First-principles data

monoclinic LaScGe₂O₇ [C2]
functional: r²SCAN
remark: signs depend on the cell's orientation
SHG tensor component d22: -0.97 pm/V
SHG tensor component d16: -0.78 pm/V
SHG tensor component d14: -0.64 pm/V
SHG tensor component d23: 0.20 pm/V

defect chalcopyrite CdGa₂Se₄, electrons in the conduction band
functional: r2SCAN + SOC
Seebeck coefficient at 600 K and a carrier concentration of 1e+18 cm⁻³: -362 uV/K
Seebeck coefficient at 600 K and a carrier concentration of 1e+19 cm⁻³: -177 uV/K
Seebeck coefficient at 600 K and a carrier concentration of 1e+20 cm⁻³: -57 uV/K

Nd3GaO6 [Cmc21]
functional: r²SCAN
phonon free energy F_ph(50 K): 57 meV per atom
phonon free energy F_ph(100 K): 55 meV per atom
phonon free energy F_ph(200 K): 45 meV per atom
phonon free energy F_ph(298 K): 26 meV per atom
phonon free energy F_ph(600 K): -70 meV per atom
phonon free energy F_ph(1000 K): -254 meV per atom

trigonal ZrMo₂O₈ [P3̄m1], electrons in the conduction band
functional: r2SCAN + SOC
Seebeck coefficient at 300 K and a carrier concentration of 1e+18 cm⁻³: -568 uV/K
Seebeck coefficient at 300 K and a carrier concentration of 1e+19 cm⁻³: -372 uV/K
Seebeck coefficient at 300 K and a carrier concentration of 1e+20 cm⁻³: -197 uV/K
Seebeck coefficient at 300 K and a carrier concentration of 1e+21 cm⁻³: -71 uV/K

trigonal Bi₂Ge₂S₅ [P3̄m1]
functional: r2SCAN + SOC
remark: The undoped crystal's own electrons and holes change the coefficient by 10 μV/K or more up to 10¹⁹ per cm³ at 600 K and up to 10²⁰ at 900 K, and the second set's often at heavier doping and lower temperature too. Those values hang on the gap, and on giving electrons and holes the same relaxation time. r2SCAN usually makes a gap too narrow. HSE06 gives these bands a gap of 0.62 eV
electrical conductivity per relaxation time σ/τ of the undoped material at 300 K: 0.0011 ×10¹⁸ per Ω m s
electrical conductivity per relaxation time σ/τ of the undoped material at 600 K: 0.14 ×10¹⁸ per Ω m s
electrical conductivity per relaxation time σ/τ of the undoped material at 900 K: 0.85 ×10¹⁸ per Ω m s

orthorhombic MgSiO₃ [Pbca]
functional: HSE06
high-frequency dielectric constant: 2.69
refractive index (RI): 1.64
linear birefringence: 0.008
sub-bandgap reflectance: 0.059
electronic polarizability: 4.47 Å³ per formula unit
lab value: electronic permittivity 2.76 (along a, 60 K, polarised infrared reflectance), refractive index 1.659 (enstatite, at 589 nm, mean index), size of the birefringence 0.01 (enstatite, at 589 nm)

orthorhombic GaRhSe₃ [Pnma], at 300 kelvin
functional: r2SCAN+rVV10
median group velocity of heat-carrying phonons along the direction of lowest thermal conductivity: 1.3 km/s
median lifetime of heat-carrying phonons along the direction of lowest thermal conductivity: 91 ps

cubic CaAu₅ [F4̄3m]
functional: PBEsol + SOC
unscreened plasma energy ħω_pl: 4.3 eV
root mean square electron velocity on the Fermi surface: 0.70 ×10⁶ m/s
total DOS at the Fermi level (both spins): 0.27 per eV per atom
Eliashberg coupling constant λ: 0.41
transport EPC parameter: 0.42
median phonon energy weighted by α_tr²F(ω)/ω: 4.3 meV

monoclinic RbVF₄·2H₂O [C2/c]
functional: r2SCAN+U
averaged Rb self-IFC: 32 N/m
averaged V self-IFC: 412 N/m
averaged O self-IFC: 563 N/m
averaged H self-IFC: 245 N/m
averaged F self-IFC: 109 N/m

orthorhombic KVOF₃ [Pnma]
functional: r2SCAN+U
remark: without LO-TO splitting
highest phonon wavenumber at q = 0 (without LO–TO splitting): 1061 cm⁻¹

monoclinic Ca₂LaNbO₆ [Pc]
functional: r²SCAN
rms atomic displacement of calcium per Cartesian direction at 0 K: 0.048 angstrom
rms atomic displacement of lanthanum per Cartesian direction at 0 K: 0.036 angstrom
rms atomic displacement of niobium per Cartesian direction at 0 K: 0.032 angstrom
rms atomic displacement of oxygen per Cartesian direction at 0 K: 0.060 angstrom

monoclinic SiTeS [P2₁/c], mobile holes (h⁺)
functional: HSE06 + SOC
Seebeck coefficient at 600 K and a carrier concentration of 1e+18 cm⁻³: 761 uV/K
Seebeck coefficient at 600 K and a carrier concentration of 1e+19 cm⁻³: 562 uV/K
Seebeck coefficient at 600 K and a carrier concentration of 1e+20 cm⁻³: 365 uV/K
Seebeck coefficient at 600 K and a carrier concentration of 1e+21 cm⁻³: 172 uV/K

orthorhombic Ba₂Si [Pnma]
functional: r2SCAN + SOC
remark: The undoped crystal's own electrons and holes change the coefficient by 10 μV/K or more up to 10¹⁸ per cm³ at 300 K, up to 10¹⁹ at 600 K and up to 10²⁰ at 900 K, and the second set's often at heavier doping and lower temperature too. Those values, of which some even have their sign reversed, hang on the gap, and on giving electrons and holes the same relaxation time. r2SCAN usually makes a gap too narrow. HSE06 gives these bands a gap of 0.32 eV
n_i at 300 K: 3.6e+17 cm^-3
n_i at 600 K: 5.6e+18 cm^-3
n_i at 900 K: 2.4e+19 cm^-3

TlRe3Se4Cl2 [P-1], at 600 K
functional: r2SCAN+rVV10
ω at 50% κ_ph accumulation: 21 cm⁻¹
ω at 90% κ_ph accumulation: 167 cm⁻¹

B2 AuZn
functional: r²SCAN
Eliashberg coupling constant λ: 0.74
relative contribution of the three lowest phonon branches to λ: 86 %
SC transition temperature (Tc): 1.4 K
superconducting Tc from anisotropic theory: 1.6 K
superconducting transition temperature from the McMillan formula: 1.6 K
Tc (Allen-Dynes): 1.7 K
lab value: superconducting temperature 0.4 K (CsCl type)

monoclinic VSbO₄ [P2₁/c], at 300 kelvin
functional: r²SCAN
single-grain lattice thermal conductivity κ_l (a axis, 100 nm grain): 13 W/m·K
phonon thermal conductivity in the b direction inside one 100 nm grain: 13 W/m·K
single-grain lattice thermal conductivity κ_l (c axis, 100 nm grain): 17 W/m·K

trigonal LaYO₂(CN₂) [P3m1]
functional: r²SCAN
peak center of the strongest Raman line: 211 cm⁻¹
Raman peak area percent (strongest line): 36
scattering efficiency of the most intense Raman band: 320 ×10⁻⁹ per cm per sr
total Raman efficiency S_tot: 900 ×10⁻⁹ per cm per sr
Tr(ε_∞)/3: 3.90

Ag2CdO4 [I41/amd], electrons
functional: HSE06 + SOC
Seebeck coefficient at 600 K and a carrier concentration of 1e+18 cm⁻³: -708 uV/K
Seebeck coefficient at 600 K and a carrier concentration of 1e+19 cm⁻³: -510 uV/K
Seebeck coefficient at 600 K and a carrier concentration of 1e+20 cm⁻³: -311 uV/K
Seebeck coefficient at 600 K and a carrier concentration of 1e+21 cm⁻³: -116 uV/K

cubic Ba₂HfZrS₆ [Fm3̄m]
functional: r2SCAN and r2SCAN+rVV10
remark: has imaginary modes
high-frequency dielectric constant: 8.28
refractive index (RI): 2.88
linear birefringence: 0.000
sub-bandgap reflectance: 0.235
electronic polarizability: 42.1 Å³ per formula unit
max. polar LO freq.: 429 cm⁻¹

monoclinic V₂O₅ [C2/m]
functional: r2SCAN and r2SCAN+rVV10
max. polar LO freq.: 1103 cm⁻¹

rhombohedral CoPtF₆ [R3̄]
functional: r2SCAN+U and HSE06
vibrational frequency with the highest IR intensity: 564 cm⁻¹
integrated molar absorption coefficient of the strongest IR band: 916 km/mol
total intensity of the IR-active modes: 1832 km/mol
max. polar LO freq.: 642 cm⁻¹

hexagonal NdCdGa [P6̄2m], electrons in the conduction band
functional: HSE06
Seebeck coefficient at 900 K and a carrier concentration of 1e+18 cm⁻³: -25 uV/K
Seebeck coefficient at 900 K and a carrier concentration of 1e+19 cm⁻³: -25 uV/K
Seebeck coefficient at 900 K and a carrier concentration of 1e+20 cm⁻³: -28 uV/K
Seebeck coefficient at 900 K and a carrier concentration of 1e+21 cm⁻³: -41 uV/K

cubic Sr₂FeH₆ [Fm3̄m]
functional: r²SCAN
strontium phonon band centre: 127 cm⁻¹
iron phonon band centre: 248 cm⁻¹
hydrogen phonon band centre: 1071 cm⁻¹

Ba3P4O13 [P-1], electrons
functional: HSE06 + SOC
Seebeck coefficient at 900 K and a carrier concentration of 1e+18 cm⁻³: -546 uV/K
Seebeck coefficient at 900 K and a carrier concentration of 1e+19 cm⁻³: -349 uV/K
Seebeck coefficient at 900 K and a carrier concentration of 1e+20 cm⁻³: -164 uV/K